DFT results

CuCd$_{5}$ (space group Pmmm) by SG4 → average volume per atom 19.1 Å³ per atom
ZnO$_{2}$ (space group Pa$\bar{3}$), biaxially strained by -0.5% in the (110) plane by PBEsol+D3 → average volume per atom 9.5 Å³ per atom
Ag$_{3}$CuMg$_{4}$Ba$_{4}$ (space group I4mm) by DFT-r2SCAN → average volume per atom 31.5 Å³ per atom
RaLi$_{4}$Sb$_{2}$ (space group R$\bar{3}$m), biaxially strained by +1% in the (0001) plane by DFT-HSE06 → average volume per atom 25.9 Å³ per atom
ordered Li$_{3}$As$_{0.5}$Sb$_{0.5}$ (space group P$\bar{6}$m2) by DFT-r2SCAN → average volume per atom 17.8 Å³ per atom
ZnPd$_{3}$ (space group Pmmm) by DFT-r2SCAN → average volume per atom 14.5 Å³ per atom
CsKPdGe2 (space group P-6m2, No. 187) by DFT-PBEsol → average volume per atom 41.1 Å³ per atom
ZnP (space group P$\bar{1}$) by DFT-r2SCAN → average volume per atom 18.2 Å³ per atom
Al$_{4}$NbTi$_{3}$ (space group C2/m) by DFT-r2SCAN → average volume per atom 16.2 Å³ per atom
Hg$_{7}$S$_{5}$Te$_{2}$ (space group R3m) by DFT-PBEsol → average volume per atom 27.8 Å³ per atom
Zn$_{3}$MgS$_{2}$Te$_{2}$ (space group C2), uniaxial strain ε = +0.8% along [100] by DFT-HSE06 → average volume per atom 25.0 Å³ per atom
Ca$_{2}$K$_{2}$PAs (space group P4mm) by MACE-MPA-0+D3(BJ) (machine-learned potential) → average volume per atom 30.3 Å³ per atom
AgSbSn (space group Amm2) by DFT-r2SCAN → average volume per atom 24.4 Å³ per atom
SnSrO$_{2}$ (space group Pmmn) by MACE-MPA-0 (machine-learned potential) → average volume per atom 22.0 Å³ per atom
RuSr$_{2}$H$_{6}$ (space group Fm$\bar{3}$m) by DFT-r2SCAN → average volume per atom 12.2 Å³ per atom; vs experiment: volume = 12.19 Å³/atom (diffraction)
CoAg5 (space group Cmmm) by DFT-PBEsol (remark: not the ground state) → average volume per atom 15.8 Å³ per atom